DFT results

When β-copper(II) diphosphate (C2/m) (on the lattice of Mn2P2O7) is calculated with LDA+U, the net magnetic moment is 0.2 μB per atom.
When tetragonal Sc2FeAlO6 (P4/mmm) (at 12 GPa) is calculated with revTPSS, the net magnetic moment is 0.1 μB per atom.
We ran PBE on tetragonal MnCd2S3 (I-4m2) and found that its net magnetic moment is 0.0 μB per atom.
We ran PBE on tetragonal silver cobaltite (P4/mmm) (at 4 GPa) (remark: not the ground state) and found that its net magnetic moment is 0.8 μB per atom.
When V2TaNbO8 (C2/m) (+3% uniaxial strain along [100]) is calculated with PBE, the net magnetic moment is 0.3 μB per atom.
When EuSrVO4 (I4mm) (+2% uniaxial strain along [100], other dimensions held) is calculated with PBEsol, the net magnetic moment is 1.1 μB per atom.
We ran vdW-DF2 on MoVS3Se (P3m1) and found that its net magnetic moment is 0.1 μB per atom.
When an isolated sheet of MnP2GeS6 is calculated with PBEsol, the net magnetic moment is 0.5 μB per atom.
When hexagonal gadolinium sesquioxide is calculated with PBEsol, the net magnetic moment is 2.8 μB per atom.
When orthorhombic vanadium oxymonochloride (Pmmn) (+0.75% biaxial strain in the (001) plane) is calculated with r2SCAN+D3(BJ), the net magnetic moment is 0.7 μB per atom.
When trigonal FeCo6Ni5 (P3m1) is calculated with PBE, the net magnetic moment is 1.3 μB per atom.
We ran rSCAN on hexagonal WCrSb2 (P-6m2) (remark: not the ground state; doubtful: it relaxed to a cell whose proportions differ from the given one's by over 8%) and found that its net magnetic moment is 1.0 μB per atom.
When monoclinic CrPt2CoO4 (C2/m) is calculated with PBEsol (remark: doubtful), the net magnetic moment is 0.4 μB per atom.
When hexagonal MnMoN2 (P-6m2) (at 12 GPa) is calculated with r2SCAN, the net magnetic moment is 0.0 μB per atom.
When nickel is calculated with LDA, the net magnetic moment is 0.6 μB per atom. As measured, Ni (Fm-3m) has a saturation moment per atom of 0.606 μB (fcc, 0 K).
When HfCo3P2 (P6/mmm) is calculated with PBEsol, the net magnetic moment is 0.1 μB per atom.
When monoclinic NiZn2O3 (Cm) is calculated with r2SCAN (remark: not the ground state), the net magnetic moment is 0.0 μB per atom.
We ran rev-vdW-DF2 on rhombohedral CrFeCl3Br3 (R3) and found that its net magnetic moment is 0.2 μB per atom.
We ran PBE+U on orthorhombic LiNi2Cu3F12 (Cmmm) and found that its net magnetic moment is 0.1 μB per atom.
When trigonal MoReS3Se (P3m1) is calculated with PBE, the net magnetic moment is 0.0 μB per atom.
When Fe5Co (P-3m1) is calculated with PBEsol (remark: doubtful), the net magnetic moment is 1.2 μB per atom.
We ran PBEsol on rhombohedral VMoN2 (R-3m) (on the lattice of ZrMoN2) and found that its net magnetic moment is 0.4 μB per atom.
When cubic Li4MnF7 (F-43m) is calculated with r2SCAN, the net magnetic moment is 0.3 μB per atom.
When cubic cerium hexaboride (Pm-3m) is calculated with PBEsol, the net magnetic moment is 0.1 μB per atom.
We ran AM05 on CoNiB (Ima2) and found that its net magnetic moment is 0.1 μB per atom.
We ran rSCAN on LaFeO3 (P3m1) and found that its net magnetic moment is 1.0 μB per atom. Experimentally, LaFeO3 (orthorhombic perovskite, Pnma) has a saturation moment per atom of 0.0088 μB (single crystal, in a saturating field, weak ferromagnetic moment of canted antiferromagnet, bulk).
When rhombohedral Sr2ScRuO6 (R-3) (on the lattice of Sr2LaRuO6) is calculated with PBE, the net magnetic moment is 0.3 μB per atom.
We ran r2SCAN on tetragonal Fe2CoNi2 (I4mm) and found that its net magnetic moment is 1.9 μB per atom.
We ran optB86b-vdW on trigonal VSnS3Se (P3m1) and found that its net magnetic moment is 0.2 μB per atom.
We ran PW91 on cubic TmAu (Pm-3m) (on the lattice of TmHg) and found that its net magnetic moment is 0.6 μB per atom.
When SnReSe4 (P2/m) is calculated with PBE, the net magnetic moment is 0.2 μB per atom.
We ran PBEsol on trigonal dichromium tritelluride (P-31c) (+3% biaxial strain in the (0001) plane, other dimensions held) and found that its net magnetic moment is 1.2 μB per atom. Experiment gives unstrained Cr2Te3 (P-31c) a net moment of 0.8 μB/atom (from magnetisation measurements).